{"compound": "Sn4As3P", "space_group": "Pm-3m", "method": "PET-OMAD-S (machine-learned potential)", "energy of formation [eV/atom]": -0.09}
{"compound": "MoN (molybdenum mononitride)", "space_group": "P6₃/mmc", "method": "PBE", "remark": "doubtful: it includes the strain energy of another functional's geometry", "energy of formation [eV/atom]": -0.43, "experiment": "MoN (phase not stated): formation enthalpy = -70 kJ/mol"}
{"compound": "ZrHf5N6", "space_group": "C2/m", "method": "PBEsol", "energy of formation [eV/atom]": -2.17}
{"compound": "ordered Zn₀.₅Hg₀.₅Se₀.₅Te₀.₅", "space_group": "R3m", "method": "PBE", "energy of formation [eV/atom]": -0.32}
{"compound": "CoNi₂Si₆", "space_group": "Immm", "method": "PBEsol", "energy of formation [eV/atom]": -0.53}
{"compound": "Ruddlesden–Popper cesium tetrachlorocadmate", "space_group": "I4/mmm", "method": "PBE", "energy of formation [eV/atom]": -1.67, "experiment": "formation enthalpy = -1326 kJ/mol, or -1.963 eV/atom (powder, 298.1 K, solution calorimetry)"}
{"compound": "ordered Hf₀.₅Ti₀.₂₅Zr₀.₂₅S₂", "space_group": "P2/m", "method": "LAK", "remark": "doubtful: it includes the strain energy of another functional's geometry", "energy of formation [eV/atom]": -1.72}
{"compound": "FeRu", "space_group": "P4/mmm", "method": "PBEsol", "remark": "doubtful", "energy of formation [eV/atom]": 0.15}
{"compound": "InTe (indium monotelluride)", "space_group": "P6₃/mmc", "method": "r2SCAN+rVV10", "energy of formation [eV/atom]": -0.44, "experiment": "InTe (I4/mcm): formation enthalpy = -71.2 kJ/mol (298.15 K, direct synthesis in a calorimetric bomb)"}
{"compound": "matlockite-type calcium hydride bromide", "method": "LDA", "energy of formation [eV/atom]": -1.62}
{"compound": "LiSbTiSnO₆", "space_group": "R3", "method": "MACE-MPA-0 (machine-learned potential)", "energy of formation [eV/atom]": -2.10}
{"compound": "In₃Ga₄P₂As₅", "space_group": "R3m", "method": "LDA", "remark": "doubtful: it includes the strain energy of another functional's geometry", "energy of formation [eV/atom]": -0.24}
{"compound": "ZrSiC₂", "space_group": "P6₃mc", "method": "SevenNet-0 (machine-learned potential)", "energy of formation [eV/atom]": -0.11}
{"compound": "HfSeTe", "space_group": "P3m1", "method": "MS2", "remark": "doubtful: it includes the strain energy of another functional's geometry", "energy of formation [eV/atom]": -1.10}
{"compound": "K₆NbSbSe₈", "space_group": "R3", "method": "PET-OMat-S (machine-learned potential)", "energy of formation [eV/atom]": -0.99}
{"compound": "Si₄GeC₃", "space_group": "P4̄3m", "method": "PBE", "remark": "doubtful: it includes the strain energy of another functional's geometry", "energy of formation [eV/atom]": 0.21}
{"compound": "Sn2S3Se", "space_group": "Pmn21", "system": "sheet, 1 layer", "method": "PET-OMat-S+D3(BJ) (machine-learned potential)", "energy of formation [eV/atom]": -0.42}
{"compound": "Pt₂Ni₃", "space_group": "C2/m", "method": "PET-OMat-S (machine-learned potential)", "energy of formation [eV/atom]": -0.08}
{"compound": "B₆N₃As₂P", "space_group": "P31m", "method": "MACE-MPA-0 (machine-learned potential)", "energy of formation [eV/atom]": -0.02}
{"compound": "ordered Na₀.₅Li₀.₅TaO₃", "space_group": "R3", "method": "LDA", "energy of formation [eV/atom]": -3.10}
{"compound": "HfPdSi", "space_group": "Pnma", "method": "PBE", "energy of formation [eV/atom]": -0.95}
{"compound": "MoTe₂ (molybdenum ditelluride)", "space_group": "P2₁/m", "system": "atomically thin sheet, 1 layer", "method": "r2SCAN+D3(BJ)", "energy of formation [eV/atom]": -0.19}
{"compound": "ordered WTiS₂.₅Te₁.₅", "space_group": "Cm", "method": "PET-OMat-S (machine-learned potential)", "remark": "doubtful: it includes the strain energy of another functional's geometry", "energy of formation [eV/atom]": -0.70}
{"compound": "Sn₂Ge₂Hf₃SiO₁₆", "space_group": "Pmm2", "method": "SevenNet-l3i5 (machine-learned potential)", "energy of formation [eV/atom]": -2.36}
{"compound": "HfZr4N5", "space_group": "R-3m", "method": "PET-MAD-S 1.6 (machine-learned potential)", "energy of formation [eV/atom]": -1.97}
{"compound": "ordered AlSe₀.₅S₀.₅", "space_group": "R3m", "method": "PET-OMat-S (machine-learned potential)", "remark": "doubtful: it includes the strain energy of another functional's geometry", "energy of formation [eV/atom]": -0.77}
{"compound": "HfSn2Se6", "space_group": "C2/m", "system": "sheet, 1 layer", "method": "PET-OMAD-S+D3(BJ) (machine-learned potential)", "energy of formation [eV/atom]": -0.50}
{"compound": "HfZrCo2Ni2Si4", "space_group": "C2/m", "method": "r²SCAN", "energy of formation [eV/atom]": -0.75}
{"compound": "Hf₂ZrNbTi₄Si₈", "space_group": "Pmm2", "method": "PET-OMat-S (machine-learned potential)", "energy of formation [eV/atom]": -0.48}
{"compound": "NbP", "space_group": "I41md", "method": "MACE-MPA-0+D3(BJ) (machine-learned potential)", "energy of formation [eV/atom]": -1.07}
{"compound": "ordered SnS₁.₂₅Se₀.₇₅", "space_group": "R3m", "method": "PET-OMat-S (machine-learned potential)", "energy of formation [eV/atom]": -0.37}
{"compound": "Cs2TiBrI5", "space_group": "I4mm", "method": "revTPSS", "remark": "doubtful: it includes the strain energy of another functional's geometry", "energy of formation [eV/atom]": -1.32}